| Compound | Space group | System | Theory | Remark | Result | measured |
|---|---|---|---|---|---|---|
| GaAlO3 | R-3 | neutral Al-on-Ga antisite, 40-atom cell | HSE06@PBE | - | computed largest eigenvalue gap in the neighborhood of the Fermi level 5.980 eV; computed energy gap between occupied and unoccupied states 5.980 eV | GaAlO3 (alloy, R-3c): band gap 6.45 eV (film, XPS energy-loss onset) |
| ordered W0.5Mo0.5S2 | P-3m1 | - | PBE+D3(BJ) | - | computed largest eigenvalue gap in the neighborhood of the Fermi level 0.767 eV; computed energy gap between occupied and unoccupied states 0.767 eV | W0.5Mo0.5S2 (alloy, P63/mmc): band gap 1.4 eV (photoluminescence at ambient conditions) |
| Bi3S2SbTe4 | Cm | neutral missing Te atom (next to 6 Bi), 30 atoms/cell | PBE0@PBE | - | computed largest eigenvalue gap in the neighborhood of the Fermi level 1.159 eV; computed energy gap between occupied and unoccupied states 1.159 eV | - |
| AlAsGa2P2 | P3m1 | In substitutional on Ga (next to 1 As and 3 P), on 1 of 8 sublattice sites | rSCAN | - | computed largest eigenvalue gap in the neighborhood of the Fermi level 1.768 eV; computed energy gap between occupied and unoccupied states 1.768 eV | - |
| MoSSe | P-6m2 | Sc substituting for Mo (next to 6 S), 1 in 8 | PBE0 | doubtful | computed largest eigenvalue gap in the neighborhood of the Fermi level 0.559 eV; computed energy gap between occupied and unoccupied states 0.559 eV; total magnetization of the cell 1 μB | MoSSe (Janus 1H monolayer, P3m1): optical gap 1.75 eV (monolayer, 77 K, photoluminescence) |
| GeO4Ti | Cmmm | neutral missing Ge atom, 24 atoms/cell | DFT-PBE | - | computed largest eigenvalue gap in the neighborhood of the Fermi level 1.484 eV; computed energy gap between occupied and unoccupied states 0.166 eV | - |
| 2H-CSi | - | - | DFT-HSE06 | - | computed largest eigenvalue gap in the neighborhood of the Fermi level 3.210 eV; computed energy gap between occupied and unoccupied states 3.210 eV | band gap 3.3 eV (2H) |
| Bi2O2Se | I4/mmm | Sb substitutional on Se, on 1 of 5 sublattice sites | PBE0 | - | computed largest eigenvalue gap in the neighborhood of the Fermi level 0.481 eV; computed energy gap between occupied and unoccupied states 0.000 eV | - |
| ferroelectric PS3Sn | - | neutral antisite S on the P sublattice (site 2 of 2), 40 atoms/cell | DFT (LDA) | - | computed largest eigenvalue gap in the neighborhood of the Fermi level 1.205 eV; computed energy gap between occupied and unoccupied states 0.097 eV | - |
| diamond cubic Si | Fd-3m | neutral F interstitial, 32-atom cell | GFN1-xTB (tight binding) | doubtful | computed largest eigenvalue gap in the neighborhood of the Fermi level 0.455 eV; computed energy gap between occupied and unoccupied states 0.000 eV | undoped Si (Fd-3m): band gap 1.1 eV (bulk) |
| CdO3Zn2 | P63mc | - | r2SCAN+D3(BJ)-ATM | - | computed largest eigenvalue gap in the neighborhood of the Fermi level 0.543 eV; computed energy gap between occupied and unoccupied states 0.543 eV | - |
| Sn2GeSi | R3m | - | DFT-HSE06 | - | computed largest eigenvalue gap in the neighborhood of the Fermi level 0.281 eV; computed energy gap between occupied and unoccupied states 0.281 eV | - |
| BiGeSb3Te7 | P3m1 | neutral missing Te atom (site 5 of 7), 36 atoms/cell | DFT-PBE | - | computed largest eigenvalue gap in the neighborhood of the Fermi level 0.317 eV; computed energy gap between occupied and unoccupied states 0.317 eV | - |
| MgO | Fm-3m | - | PBEsol0 | - | computed largest eigenvalue gap in the neighborhood of the Fermi level 7.163 eV; computed energy gap between occupied and unoccupied states 7.163 eV | band gap 7.8 eV (magnesia) |
| O2Zr | P42/nmc | - | DFT-r2SCAN | - | computed largest eigenvalue gap in the neighborhood of the Fermi level 4.598 eV; computed energy gap between occupied and unoccupied states 4.598 eV | band gap 5.8 eV (tetragonal) |
| ordered Mg0.5Cd0.5SnO3 | R3 | - | HSE06@PBE | - | computed largest eigenvalue gap in the neighborhood of the Fermi level 3.096 eV; computed energy gap between occupied and unoccupied states 3.096 eV | - |
| GeO8Ti3 | C2/m | - | B3LYP | - | computed largest eigenvalue gap in the neighborhood of the Fermi level 3.290 eV; computed energy gap between occupied and unoccupied states 3.290 eV | - |
| ordered Ge0.25Si0.75O2 | Cmmm | neutral missing Si atom (site 2 of 2), 24 atoms/cell | DFT-r2SCAN | - | computed largest eigenvalue gap in the neighborhood of the Fermi level 4.648 eV; computed energy gap between occupied and unoccupied states 0.000 eV | - |
| ordered Mg0.125Cd0.125Zn0.75O | Cm | - | DFT-PBEsol | - | computed largest eigenvalue gap in the neighborhood of the Fermi level 0.766 eV; computed energy gap between occupied and unoccupied states 0.766 eV | - |
| C | Ia-3 | substitutional B dopant, on 1 of 32 sublattice sites | DFT-r2SCAN | - | computed largest eigenvalue gap in the neighborhood of the Fermi level 2.318 eV; computed energy gap between occupied and unoccupied states 0.000 eV | undoped C (phase not stated): band gap 5.47 eV (300 K) |
| chalcopyrite GeP2Zn | I-42d | As substitutional on P, on 1 of 16 sublattice sites | DFT-PBEsol | - | computed largest eigenvalue gap in the neighborhood of the Fermi level 1.059 eV; computed energy gap between occupied and unoccupied states 1.059 eV | undoped GeP2Zn (chalcopyrite, I-42d): band gap 2.2 eV (298 K) |
| Al5As3GaP3 | P1 | - | HSE06@PBE | - | computed largest eigenvalue gap in the neighborhood of the Fermi level 2.121 eV; computed energy gap between occupied and unoccupied states 2.121 eV | - |
| ordered ScIn0.5Ga0.5O3 | R3 | neutral missing Sc atom (site 1 of 2), 40 atoms/cell | DFT-HSE06 | - | computed largest eigenvalue gap in the neighborhood of the Fermi level 2.760 eV; computed energy gap between occupied and unoccupied states 1.490 eV; total magnetization of the cell 3 μB; maximum site-projected spin moment 0.726 μB | - |
| MoO4Rb2 | P-1 | vanadium substitutional on Mo, on 1 of 4 sublattice sites | DFT-PBEsol | - | computed largest eigenvalue gap in the neighborhood of the Fermi level 3.942 eV; computed energy gap between occupied and unoccupied states 0.032 eV | - |
| Al2GaN3 | P3m1 | neutral antisite Al on the Ga sublattice, +2% biaxial strain in the (0001) plane (cubic {111}), 24-atom supercell | DFT-PBE | - | computed largest eigenvalue gap in the neighborhood of the Fermi level 2.825 eV; computed energy gap between occupied and unoccupied states 2.825 eV | Al2GaN3 (alloy, P63mc): band gap 4.87 eV (film, optical transmittance and reflectance) |
| Bi2Sb4Se3Te6 | - | Sn substitutional on Sb (site 1 of 2) in a sheet, 12.5% Sn substitution | DFT-HSE06 | doubtful: the k-mesh, or the interpolation on it, may be too coarse | computed largest eigenvalue gap in the neighborhood of the Fermi level 0.658 eV; total magnetization of the cell 0.000 μB; maximum site-projected spin moment 0.000 μB | - |
| CuPt-ordered In0.5Ga0.5P | R3m | Cd substitutional on In, on 1 of 7 sublattice sites | DFT-PBEsol | - | computed largest eigenvalue gap in the neighborhood of the Fermi level 0.447 eV; computed energy gap between occupied and unoccupied states 0.000 eV | undoped In0.5Ga0.5P (CuPt-ordered, R3m): band gap 1.85 eV (298 K, ordered alloy, smallest gap observed) |
| ordered Hf0.5Zr0.5O2 | Pc | neutral missing O atom (site 1 of 4), 24 atoms/cell | HSE06@PBE | - | computed largest eigenvalue gap in the neighborhood of the Fermi level 3.068 eV; computed energy gap between occupied and unoccupied states 2.151 eV | - |
| cubic BAs | F-43m | - | PBE+D3 | - | computed largest eigenvalue gap in the neighborhood of the Fermi level 1.250 eV; computed energy gap between occupied and unoccupied states 1.250 eV | band gap 1.82 eV (cubic (zinc blende), single crystal, 300 K, UV-visible absorption) |
| ordered MoS0.75Se0.75Te0.5 | Pm | - | rSCAN | - | computed largest eigenvalue gap in the neighborhood of the Fermi level 0.660 eV; computed energy gap between occupied and unoccupied states 0.660 eV | - |
| InGaAlN3 | P3m1 | Pb substituting for Al (site 1 of 2), 1 in 6 | PBE+D3(BJ) | - | computed largest eigenvalue gap in the neighborhood of the Fermi level 0.578 eV; computed energy gap between occupied and unoccupied states 0.000 eV | - |
| Al4SiO8 | C2/m | neutral O interstitial, 26-atom cell | HSE06@PBE | - | computed largest eigenvalue gap in the neighborhood of the Fermi level 6.404 eV; computed energy gap between occupied and unoccupied states 6.404 eV | undoped Al4SiO8 (mullite, Pbam): band gap 7.7 eV (single crystal, electron energy loss) |